Within r2SCAN+D3(BJ), KLaHf2O6 (space group Fm-3m) (at 9 GPa) is found to have a calculated band gap of 3.43 eV. Within PBEsol, YSc2N3 (space group C2/m) (+1.5% biaxial strain in the (001) plane, other dimensions held) is found to have a calculated band gap of 0.00 eV. In experiments on unstrained MnB2 (P6/mmm), the band gap is 0 eV (a metal, no gap). Within AM05, manganese diboride (MnB$_{2}$) (space group P6/mmm) (-1.5% biaxial strain in the (0001) plane) is found to have a calculated band gap of 0.00 eV. Tl$_{2}$Ga$_{2}$SSe$_{3}$ (space group P3m1) was studied in HSEsol (remark: doubtful: the step to a band edge, which was taken from another method's bands, may not hold here), where its calculated band gap equals 0.55 eV. Within LDA, Ti3Ta3Al2C4 (space group P3m1) (-0.5% biaxial strain in the (10-10) plane) is found to have a calculated band gap of 0.00 eV. InGaY$_{2}$N$_{4}$ (space group P$\bar{4}$2m) (+1.5% biaxial strain in the (100) plane) was studied in PBE, where its calculated band gap equals 0.46 eV. When RbCl (Fm-3m) is measured, the band gap is 8.2 eV (rocksalt, 80 K, direct, Γ15(3/2)-Γ1 interband threshold, optical absorption). Within HSE06@PBE, rock salt rubidium chloride is found to have a calculated band gap of 6.33 eV. Within GW (G0W0 from PBE), HfZrGe2O8 (space group I-4) is found to have a calculated band gap of 5.76 eV. Ge5SiN8 (space group R-3m) was studied in LDA, where its calculated band gap equals 2.08 eV. CdMg$_{7}$S$_{6}$Te$_{2}$ (space group P3m1) was studied in HSE06@PBE, where its calculated band gap equals 1.54 eV. In the lab, GaP (P63mc) shows a band gap of 2.19 eV (nanostructure, film, 10 K, photoluminescence excitation). wurtzite gallium phosphide (+5.4% shear strain between [0001] and [11-20]) was studied in GW (G0W0 from PBEsol), where its calculated band gap equals 1.86 eV. Within HSE06, a two-dimensional structure of HfZrN$_{2}$Br$_{2}$ (+6% uniaxial strain in its plane, at right angles to a shortest lattice vector) is found to have a calculated band gap of 2.78 eV. Within HSE06@PBE, MgLa2O4 (space group I4/mmm) (+1.6% biaxial strain in the (001) plane) is found to have a calculated band gap of 4.30 eV. Measurements on unstrained MgF2 (P42/mnm) find a band gap of 12.0 eV. Within WC, rutile MgF2 (space group P42/mnm) (-1.6% biaxial strain in the (001) plane) is found to have a calculated band gap of 6.88 eV. Within PBE, RbKAu6S4 (space group Cm) (-2.25% uniaxial strain along [001]) is found to have a calculated band gap of 1.35 eV. Within r²SCAN, La$_{2}$HfN$_{2}$O$_{2}$ (space group P$\bar{6}$m2) is found to have a calculated band gap of 1.79 eV. When unstrained LiCl (rock salt, Fm-3m) is measured, the band gap is 9.4 eV (mostly low-temperature values). rock salt lithium chloride (+2% biaxial strain in the (001) plane) was studied in r²SCAN, where its calculated band gap equals 7.10 eV. ZnCdIn$_{4}$Se$_{8}$ (space group C2) (-1% uniaxial strain along [001]) was studied in LDA, where its calculated band gap equals 0.83 eV. Within PBE, Mo4Cr4CN7 (space group P3m1) (-2% biaxial strain in the (0001) plane) (remark: doubtful) is found to have a calculated band gap of 0.00 eV. HfZrSi$_{2}$O$_{8}$ (space group Amm2) was studied in r²SCAN, where its calculated band gap equals 3.56 eV. In the lab, Sr2NiMoO6 (I4/m) shows a band gap of 2.1 eV (nanostructure, optical absorption). double perovskite strontium nickel molybdate (space group I4/m) (+3% uniaxial strain along [100]) was studied in HSE06, where its calculated band gap equals 3.02 eV. Within HSE06@PBE, chalcopyrite MgSnAs$_{2}$ is found to have a calculated band gap of 1.16 eV. Mg$_{2}$Hg$_{3}$O$_{5}$ (space group Imm2) was studied in PBEsol0, where its calculated band gap equals 1.41 eV. When unstrained Sb2Se3 (Pnma) is measured, the band gap is 1.2 eV (300 K). antimonselite (antimony selenide) (+2% biaxial strain in the (100) plane) was studied in r2SCAN+D3(BJ), where its calculated band gap equals 1.10 eV. La2YSc3O9 (space group P4/mmm) was studied in r²SCAN, where its calculated band gap equals 3.12 eV. As measured, unstrained LiCoPO4 (Pnma) has an optical gap of 4.6 eV (powder, main absorption edge in diffuse reflectance). Within PBE, olivine-type lithium cobalt phosphate (+1.5% uniaxial strain along [010]) (remark: doubtful) is found to have a calculated band gap of 0.33 eV. In experiments on HgI2 (P42/nmc), the band gap is 2.1 eV (tetragonal (red), single crystal). red mercuric iodide was studied in HSE06@PBE, where its calculated band gap equals 1.94 eV. KLiTe (space group P4/nmm) (+3% biaxial strain in the (001) plane) was studied in GW (G0W0 from PBE), where its calculated band gap equals 3.87 eV. Experiment gives HgTe (F-43m) a band gap of 0.0 eV (300 K). mercury telluride (HgTe) (space group P3$_{2}$21) was studied in PBE, where its calculated band gap equals 0.64 eV. MoSTe (space group R3m) (+3% biaxial strain in the (0001) plane, other dimensions held) was studied in LDA, where its calculated band gap equals 0.24 eV. Experimentally, ScN (Fm-3m) has a band gap of 0.9 eV. Within r2SCANh, scandium nitride (ScN) (space group P6$_{3}$/mmc) (started as NiAs type) is found to have a calculated band gap of 1.04 eV. SnSiO$_{4}$ (space group Cmmm) (+1% biaxial strain in the (001) plane, other dimensions held) was studied in PBE0@PBE, where its calculated band gap equals 4.50 eV.